GW (G0W0@PBE) predicts that ordered In0.5Al0.5P0.5As0.5 (Pmm2) (pressure: 1 GPa) has a theoretical min. direct gap of 1.514 eV.
r2SCAN gives tetragonal strontium titanium trioxide (applied [110]–[001] shear of +3%) a theoretical min. direct gap of 2.459 eV. In experiments on unstrained SrTiO3 (perovskite, I4/mcm), the band gap is 3.26 eV (single crystal, 3 K, optical absorption).
PBEsol gives lithium metatantalate (R-3) (R3 configuration, 57% heteroatomic pairs) (remark: doubtful: it includes the strain energy of another functional's geometry) a configurational energy (R3c ordering taken as zero) of 173.3 meV per atom.
LDA gives Zr2HF (P-4m2) (at 6 GPa) a density of states within about 0.2 eV of the Fermi energy of 0.428 states/eV per atom.